DFT results

According to PBEsol+DMFT, V2Ta4C3N3 (P3m1) has a largest lasting moment of a d shell in the paramagnet of 0.268 μB, a largest instantaneous moment of a d shell of 1.754 μB and a mass enhancement of the quasiparticles of 1.132. At the MACE-MPA-0 (machine-learned potential) level, WTi3O8 (Immm) shows a lowest optical phonon at the zone centre (negative if imaginary) of -96.67 cm⁻¹. According to GW (G₀W₀@r2SCAN), Hg3ZnSTe3 (R3m) (+5.4% shear strain between [11-20] and [0001]) (remark: doubtful: the cell may not be fully relaxed) has a calculated smallest direct gap of 0.382 eV. At the r2SCAN level, SrZrTeO6 (P312) (at 3 GPa) shows a calculated band gap of 3.47 eV. When TiRh (P4/mmm) is measured, the volume is 14.60 Å³/atom (diffraction). According to r2SCAN, TiRh (Pmma) has a volume of 14.7 Å³ per atom. At the rev-vdW-DF2 level, BaPb5 (P6/mmm) shows a formation energy of -0.26 eV per atom. According to r2SCAN, Ir3Au2 (R-3m) has a density of 20.83 g/cm³, a mean distance to the nearest neighbour of 2.731 Å, a lattice constant a of 2.786 Å, a lattice constant c of 34.53 Å and a mean distance from the Au site to its 12 nearest neighbours of 2.818 Å. According to r2SCAN, cubic BTO (Pm-3m) (-2.4% biaxial strain in the (001) plane, other dimensions held) has a mean distance to the nearest neighbour of 2.122 Å, a shortest distance from O to its first shell of neighbours of 1.951 Å and a longest distance from O to its first shell of neighbours of 1.999 Å.